| formula | symmetry | case | method | remark | result | expt. |
|---|---|---|---|---|---|---|
| α-PbO2-type SiO₂ | - | - | DFT-PBEsol | - | V/N 7.7 A^3/atom | SiO2 (P3121): volume = 12.58 Å³/atom (diffraction) |
| AcSBr | No. 129 | +1.2% uniaxial strain along [001] | DFT-PBEsol | - | strain energy Es 1.030 meV per atom; σ_uniaxial (tensile > 0) 0.892 GPa | - |
| gamma-TaNO | - | - | HSE06+BSE | - | binding energy Eb of the lowest-energy direct exciton 0.305 eV; excitation energy of the lowest-lying bright excitonic state 3.295 eV; real part of the complex refractive index at 589 nm with excitonic effects 2.776 | - |
| CoW | No. 123 | - | SG4 | - | mean density of states in a window of roughly ±0.2 eV centred on EF 0.623 states/eV per atom; Fermi velocity averaged over the Fermi surface 5.084 10⁵ m/s; directionally averaged bare plasma frequency 6.388 eV; bare in-plane plasma frequency ωp,ab 6.782 eV; bare c-axis plasma frequency ωp,c 5.516 eV; ρ0λ averaged over transport directions 7.734 10⁻¹⁶ Ω m² | - |
| Sr2AuP | R3m | - | GW (G0W0@r2SCAN) | - | calculated smallest valence-to-conduction band gap at the same k-point 1.207 eV | - |
| In₂GaLaO₆ | No. 148 | - | SevenNet-l3i5 (machine-learned potential) | - | V/N 14.8 A^3/atom | - |
| scheelite-type SrMoO4 | I41/a | +0.75% biaxial strain in the (001) plane | DFT-PBEsol | - | calculated energy gap 3.71 eV | - |
| Pd₂MgCa₂ | No. 71 | +2.4% biaxial strain in the (001) plane | hybrid DFT (HSE06) | - | lowest zone-center optical phonon frequency (negative if imaginary) 92.71 cm⁻¹ | - |
| NaAgZnSiTe4 | I-4 | - | DFT (r2SCAN) | doubtful: the cell and its end members may not have kept one structure | alloy formation enthalpy from the I4̄ parent compounds Na₂ZnSiTe₄ and Ag₂ZnSiTe₄ 5.632 meV per atom | - |
| CaMg3Bi2N6 | P1 | - | PET-OMat-S (machine-learned potential) | - | Hill shear modulus 42.92 GPa; modulus of elasticity (Hill average) 111.6 GPa; polycrystalline Poisson's ratio ν (Hill average) 0.299; isotropic aggregate VP 5.285 km/s; transverse elastic wave velocity in the polycrystal 2.827 km/s; θD from the mean sound velocity 374.3 K | - |
| Ruddlesden-Popper ZrBa₂O₄ | No. 139 | at 6 GPa | DFT-PBEsol | without LO-TO splitting | maximum zone-center phonon frequency (no LO-TO splitting) 572 cm⁻¹ | - |
| PtIrPr | No. 74 | -3% uniaxial strain along [100] | DFT-PBEsol | - | spin polarization P close to the Fermi level 71.35 % | - |
| PbGe | Pmm2 | on the lattice of SnGe | hybrid DFT (HSE06) | - | calculated energy gap 0.00 eV | - |
| Mg2NiPd | Fm-3m | - | MS2 | - | formation energy -0.36 eV/atom | - |
| Mn₄Ca₂N₂AsP | No. 38 | - | DFT (r2SCAN) | not the ground state | mean density of states in a window of roughly ±0.4 eV centred on EF 0.580 states/eV per atom; spin polarization P close to the Fermi level 17.60 %; largest on-site spin moment 2.627 Bohr magnetons | - |
| CaGe₃S₄ | No. 6 | +2.4% biaxial strain in the (010) plane, other dimensions held | GW (G0W0@r2SCAN) | - | calculated smallest valence-to-conduction band gap at the same k-point 1.240 eV | - |